{"formula": "monoclinic zinc diarsenide", "xc": "r2SCAN+rVV10", "net spin moment [μ_B/atom]": 0.00}
{"formula": "RaCu(AsO4)F", "sg": "#19", "xc": "Boltzmann equation in r2SCAN+U", "relative contribution of phonon coherences to the lattice thermal conductivity at room temperature (BTE, r2SCAN+U) [%]": 21.65, "r2SCAN+U average phonon linewidth-to-frequency ratio at room temperature [%]": 3.6}
{"formula": "ordered Hf0.5Ti2.5C2", "sg": "#8", "xc": "DFT (r2SCAN)", "mean interband contribution to Im ε between 800 and 2500 nm": 22.0, "spectrally averaged (700–1350 nm) volume-normalised absorption of a small nanosphere in water [μm² per μm³]": 5.9, "spectrally averaged (400–700 nm) volume-normalised absorption of a small nanosphere in water [μm² per μm³]": 14.9}
{"formula": "hexagonal zinc thioindate", "sg": "#164", "xc": "r2SCAN+rVV10", "density [g/cm3]": 4.34, "formation energy ΔE_cp relative to the most competing phases [meV/atom]": 83, "crystal binding energy relative to isolated atoms [eV/atom]": 3.51, "expt.": "ZnIn2S4 ((III)a layered polytype, R3m): density = 4.38 g/cm³"}
{"formula": "SrY2O4", "sg": "Pnma", "xc": "DFT (r2SCAN)", "shear modulus [GPa]": 68, "Young's modulus E [GPa]": 173, "expt.": "shear modulus = 64 GPa (polycrystal, 99% dense, ultrasonic pulse-echo), Young's modulus = 162 GPa (polycrystal, 99% dense, ultrasonic pulse-echo)"}
{"formula": "KInBr4", "sg": "Pnna", "xc": "DFT (r2SCAN)", "CBM effective mass [m_e]": 0.54}
{"formula": "Cs2TiO3", "sg": "Cmcm", "xc": "r2SCAN's bands fitted to HSE06's (with spin-orbit coupling)", "band gap E_g used in the calculation (HSE06 including spin–orbit interaction, overlap counted as negative) [eV]": 5.02}
{"formula": "Ga2Sb2Te5", "sg": "P-3m1", "case": "(0001) surface", "xc": "r2SCAN+rVV10", "E_surf [J m-2]": 0.18}